First-principles data

[r2SCAN] Pd9AgAu2 (P-3m1): density of states within about 0.4 eV of the Fermi energy = 1.141 states/eV per atom, ω_max(Γ) of the simulation cell = 205.6 1/cm, Pd3Ag–Pd3Au mixing energy (Pm-3m endmembers as reference) = -2.851 meV atom⁻¹
[SG4] tetragonal Ca2RhCuN (P4/mmm, tetragonal): volume per atom = 18 A^3/atom
[WC] hexagonal CaCdSn (P63mc, hexagonal), at the lattice parameters of SrCdSn: density of states within about 0.2 eV of the Fermi energy = 0.128 states/eV per atom
[MS-B86bl] LiAlO2 (I-42d): volume per atom = 10 A^3/atom; vs experimental value: LiAlO2 (P41212): volume 10.43 Å³/atom (345 K, diffraction)